DFT results

When Ca2MgZnN2I2 (Cmm2) (at the lattice parameters of Ca2MgCdN2I2) is calculated with HSE06@PBE, the theoretical minimum direct band gap is 1.492 eV.
When InGaAl2N4 (indium gallium aluminum nitride) (Cm) ((001) biaxial strain, ε = -2%) is calculated with DFT-PBE, the theoretical minimum direct band gap is 1.608 eV.
When PbHfO2S (P4/mmm) (at 3 GPa) is calculated with AM05, the theoretical minimum direct band gap is 1.469 eV.
We ran DFT (r2SCAN) on Zr4HfO10 (zirconium hafnium oxide) (Immm) (at 6 GPa) and found that its theoretical minimum direct band gap is 4.099 eV.
We ran HSE06@PBE on Y3TaO7 (yttrium tantalum oxide) (Cmcm) (at 8 GPa) and found that its theoretical minimum direct band gap is 5.409 eV.
We ran DFT (LDA) on AgCuCl2 (P3m1) (+3.6% biaxial strain in the (0001) plane, other dimensions held) and found that its theoretical minimum direct band gap is 0.279 eV.
We ran HSEsol on orthorhombic BTO (under biaxial strain of +3.6% in the (001) plane, other dimensions fixed) and found that its theoretical minimum direct band gap is 3.991 eV. Experiment gives unstrained BaTiO3 (tetragonal, P4mm) a smallest direct gap of 3.13 eV (single crystal, 298 K, from k^2 extrapolation, optical absorption edge).
When In4TeSe2S (R3m) is calculated with DFT (LDA) (remark: doubtful: the gap is so narrow that the bands may be crossed or inverted), the theoretical minimum direct band gap is 0.067 eV.
We ran HSE06@PBE on TaNbO5 (P21/m) and found that its theoretical minimum direct band gap is 4.780 eV.
We ran DFT-PBE on Pb3Nb2O8 (lead niobium oxide) (C2) (at the lattice parameters of Pb3V2O8) and found that its theoretical minimum direct band gap is 3.422 eV.
We ran PW91 on a 2D slab of Mo2SSe3 and found that its theoretical minimum direct band gap is 1.597 eV.
We ran DFT (r2SCAN) on Rb2CsScF6 (rubidium cesium scandium fluoride) (I4/m) ((110) biaxial strain, ε = -1.2%) and found that its theoretical minimum direct band gap is 7.113 eV.
When lead metastannate (P4mm) (at the lattice parameters of PbTiO3) is calculated with GLLB-SC, the theoretical minimum direct band gap is 4.446 eV. Measurements on unstrained PbSnO3 (Fd-3m) find a band gap of 2.8 eV (powder, UV-vis diffuse reflectance).
When MgZnTe2 (magnesium zinc telluride) (R3m) is calculated with PBE0@PBE, the theoretical minimum direct band gap is 2.874 eV.
When matlockite-type BaFCl (P4/nmm) (at 3 GPa) is calculated with DFT-PBEsol, the theoretical minimum direct band gap is 5.105 eV.
When ilmenite CdTiO3 (R-3) is calculated with DFT (LDA), the theoretical minimum direct band gap is 3.061 eV. Measurements on CdTiO3 (R-3) find a band gap of 4.03 eV (film, 174.85 nm, UV-Vis transmission).